{"formula": "rhombohedral HgInPS", "sg": "R3m, No. 160", "xc": "HSE06", "theoretical smallest direct gap [eV]": 0.906}
{"formula": "hexagonal lead cyanamide", "sg": "P6_3/mmc, No. 194", "case": "using the SnCN2 cell parameters", "xc": "PBEsol", "theoretical smallest direct gap [eV]": 1.901}
{"formula": "CuGaTe2", "sg": "Pm", "xc": "HSE06+D3(BJ)", "theoretical smallest direct gap [eV]": 0.903, "measured": "CuGaTe2 (I-42d): band gap 1.24 eV (at about 300 K)"}
{"formula": "CaO2", "sg": "C2/c", "xc": "B3PW91", "theoretical smallest direct gap [eV]": 5.612}